Computed values

- CsCl-type rubidium chloride, (1 1 0) facet, 16.5 Å film: HSE06@PBE conduction band minimum below the vacuum level 0.91 eV [measured: RbCl (Fm-3m): electron affinity 0.5 eV (film, photoelectric yield with synchrotron radiation)]
- ordered Sc0.6Ga0.4N (C2/m), (1 0 0) facet, 3.5 Å film: LDA conduction band minimum below the vacuum level 4.92 eV
- AuSb2 (Pa-3): PBEsol ΔEf -0.10 eV/atom [measured: formation enthalpy -4.65 kcal/mol (298 K)]
- Mo4Se3Te5 (Cm), neutral Te vacancy (site 3 of 5), 24-atom cell, from the pure elements: PET-OMAD-S (machine-learned potential) (remark: doubtful: it includes the strain energy of another functional's geometry) E_f 2.97 eV